PBEsol+DMFT at 600 K with U = 7.2 eV and a fixed double counting, paramagnetic predicts that monoclinic CoNi5Ir intermetallic (Cm) (u: 7.2, double counting: fixed, kelvin: 600) has a paramagnet's gap by DMFT of 0.0 eV, a mass enhancement by DMFT of 1.8, an electronic heat capacity coefficient γ by DMFT, per formula unit of 63.1 mJ/(mol K²), a paramagnet's largest lasting local moment along one axis by DMFT of 1.0 μB and a largest instantaneous local moment along one axis by DMFT of 1.67 μB.
r2SCAN+rVV10 gives triclinic potassium silver copper oxide K3AgCu2O6 (P-1) a calculated band gap of 0.89 eV.
r2SCAN+rVV10 predicts that KYTi2Te6 (P-31m) has a bulk modulus of 19 GPa.
GGA-PBE gives cubic NbNiGa intermetallic (F-43m) an energy of formation of -0.37 eV per atom.
r²SCAN gives Rh2OsO6 (P42/mnm) a volume of 10.5 Å³ per atom.
GGA-PBE gives monoclinic vanadium molybdenum boride V2MoB6 (C2/m) a volume of 8.2 Å³ per atom.
r²SCAN gives orthorhombic NbBC (Cmcm) a bulk modulus of 288 GPa.
r²SCAN gives Rb3LaF6 (P21/c) a volume of 22.3 Å³ per atom.
r2SCAN+U gives rhombohedral barium manganese rhenium oxide Ba2MnReO6 (R-3m) (remark: the magnetic order is undecided) a largest atomic moment of 4.15 μB, a magnetisation of 0.17 T, a size of the spin polarisation at Fermi level of 100 % and a lead of parallel spins over the best other order of -74 meV per magnetic atom. Measurements on Ba2MnReO6 (Fm-3m) find a saturation moment per atom of 0.391 μB.
r2SCAN+rVV10 predicts that monoclinic rubidium silver copper fluoride RbAgCuF6 (C2/c) has a volume of 14.8 Å³ per atom.
r²SCAN predicts that tetragonal Hf2Pd2Tl intermetallic (P4/mbm) has a centre of the filled Pd d states of -4.10 eV.
DD-r2SCANH with spin-orbit coupling predicts that CuNbO3 (C2/m) has an excess of the least direct gap over the band gap by DD-r2SCANH of 0.04 eV.
r²SCAN gives rhombohedral Na8Pd9Pb3 intermetallic (R-3m) a volume of 20.1 Å³ per atom.
the learned potential PET-OMat, at its own relaxed structure and not DFT's gives TbRh3Ge4 (R-3m) a volume, as a learned potential alone relaxes it of 18.24 Å³ per atom, a formation energy, as a learned potential alone relaxes it of -0.559 eV per atom and an energy above rivals, as a learned potential alone relaxes it of 137 meV per atom.
r²SCAN predicts that tetragonal samarium gold germanide SmAu2Ge2 (P4/nmm) has a volume of 20.3 Å³ per atom.
HSE predicts that orthorhombic strontium copper fluoride SrCuF4 (Cmc2_1) has a calculated band gap of 4.66 eV.
r²SCAN gives cubic ZrOs2Zn intermetallic (Fm-3m) a density of 14.28 g/cm³, a cohesive energy of 5.86 eV/atom and a states at Fermi level of 1.15 per eV per atom.
RPBE predicts that tetragonal beryllium palladium sulfide Be2PdS3 (P4_2/mmc) (compare: mixture) has a volume in RPBE of 16.44 Å³ per atom and a formation energy in RPBE of -0.754 eV per atom.
HSE predicts that orthorhombic InOCl (Pmmn) has a calculated band gap of 4.01 eV.
r²SCAN gives hexagonal lanthanum gold antimonide LaAuSb (P6_3/mmc) a density of 9.34 g/cm³, an energy above competing phases of -3 meV/atom, a cohesive energy of 4.42 eV/atom and a states at Fermi level of 0.04 per eV per atom.
r2SCAN+D4 predicts that triclinic As4OS3·H2O (P1) has a net moment of 0.00 μB per atom.
r2SCAN+rVV10 predicts that HgIF (P4/nmm) has a net moment of 0.00 μB per atom.
r²SCAN gives Na2LiAs (P63/mmc) a density of 2.47 g/cm³, an energy above competing phases of -4 meV/atom and a cohesive energy of 2.30 eV/atom.
GGA-PBE gives rhombohedral cadmium platinum fluoride CdPtF6 (R-3) a density of 5.81 g/cm³, an energy above competing phases of -100 meV/atom and a cohesive energy of 3.35 eV/atom. When it is measured, the density is 6.28 g/cm³ (LiSbF6 type, powder).